ScTaCo6B4 (P6/mmm) was studied in r²SCAN, where its atomic volume equals 9.8 Å³ per atom.
Cu2BeGeTe4 (I-4) was studied in r2SCAN+rVV10, where its atomic volume equals 25.2 Å³ per atom.
Within HSE, LiBeAs (R3m) is found to have a computed E_gap of 1.63 eV.
BiCd2VO6 (Cmc21) was studied in r²SCAN, where its mass density equals 6.88 g/cm^3, its energy relative to competing phases equals -5 meV atom⁻¹ and its energy of cohesion equals 4.42 eV atom⁻¹.
CuZr2S4 (Fd-3m) was studied in r2SCAN+rVV10, where its E_f equals -1.55 eV atom⁻¹.
Gd2AlBC2 (R-3m) was studied in r²SCAN, where its E_f equals -0.34 eV atom⁻¹.
Within HSE, ZnSiTe3 (C2/m) is found to have a computed E_gap of 1.18 eV.
GdTi3Te6 (R-3) was studied in r²SCAN, where its atomic volume equals 28.6 Å³ per atom.
Within r²SCAN, LiEuAs (P-62m) is found to have a mass density of 5.75 g/cm^3, an energy relative to competing phases of 11 meV atom⁻¹, an energy of cohesion of 3.41 eV atom⁻¹ and a D(E_F) of 0.07 per eV per atom.
Within r²SCAN, Li11Ni2N5 (P1) is found to have a net magnetic moment μ of 0.00 μ_B/atom.
Li3YI6 (C2) was studied in r²SCAN, where its net magnetic moment μ equals 0.00 μ_B/atom.
Within r2SCAN+rVV10, BaAu2Te2 (Pnma) is found to have an atomic volume of 28.8 Å³ per atom.
K4Li2HgS4 (I4/mmm) was studied in r2SCAN+rVV10, where its atomic volume equals 26.5 Å³ per atom.
K2PbMnSe4 (I-42m) was studied in r²SCAN, where its mass density equals 4.75 g/cm^3, its energy relative to competing phases equals 79 meV atom⁻¹ and its energy of cohesion equals 3.16 eV atom⁻¹.
Within r2SCAN+rVV10, K2Mn3S4 (C2/m) is found to have a largest site-resolved magnetic moment of 4.00 μ_B, a volume magnetization μ_0M of 0.00 T and a min(E_non-FM) − E_FM of -303 meV per magnetic atom.
CsSnI3 (Pnma) was studied in GGA-PBE, where its E_f equals -0.97 eV atom⁻¹.
KFe(SO4)2 (C2/m) was studied in r2SCAN+U, where its E_f equals -1.79 eV atom⁻¹. In experiments on it, the formation enthalpy is -2042 kJ/mol (powder, 298 K, high-temperature oxide melt drop solution calorimetry).
Within r2SCAN+rVV10, KHSO4·H2O (P1) is found to have an atomic volume of 11.5 Å³ per atom.
Within r²SCAN, Sr3CdO4 (Pm-3m) is found to have a computed E_gap of 1.15 eV.
Within r²SCAN, V2B2C (R-3m) is found to have a compression modulus of 291 GPa.
Within r²SCAN, LiPtF6 (R-3) is found to have an E_f of -1.88 eV atom⁻¹.
Within r2SCAN+U, NaMnFeF7 (C2/c) is found to have an atomic volume of 14.5 Å³ per atom.
Within r²SCAN, TlAlTe2 (I-4m2) is found to have an atomic volume of 32.5 Å³ per atom.
K2Ag4Cr3O12 (P1) was studied in r²SCAN, where its E_f equals -1.47 eV atom⁻¹.